| compound | symmetry | case | experimental value | method | remark | result |
|---|---|---|---|---|---|---|
| AlMoO3 | P21/m | - | - | DFT (r2SCAN) | - | largest atomic magnetic moment 0.85 μ_B; saturation magnetization 0.00 T |
| ClNSi | No. 29 | - | - | r2SCAN+D4 | - | computed electronic band gap 6.1 eV |
| β′-LiNiO4P | - | - | LiNiO4P (Pnma): volume 9.81 Å³/atom (diffraction) | r2SCAN+U | - | cell volume per atom 10 Å³/atom |
| CGaHf2 | No. 194 | - | - | r2SCAN, for the best-conducting or the mean polarisation | above a zero of ε1 at 1.33 eV that is too damped to count | energy ħω_pl of the lowest plasma resonance (highest-conductivity or mean polarisation) 16.35 eV |
| As2Cu3Sr | No. 12 | - | - | DFT (r2SCAN) | - | ΔHf -0.5 eV atom⁻¹ |
| ClFeLiMoO4 | No. 11 | temperature: 300 | - | Boltzmann equation in PET-OMat, on a structure that the potential relaxed and DFT didn't | - | mean relative phonon linewidth at 300 K (BTE, machine-learning potential) 31.29 % |
| Ag3Pb2Cl7 | Cm | (11-1) surface | - | r2SCAN+rVV10 | - | surface energy 0.4 J m-2 |
| AgInMg2S4 | No. 8 | - | - | hybrid DFT (HSE06) | - | largest eigenvalue of the κl tensor at 300 K (HSE06 + BTE) 3.28 W/m·K |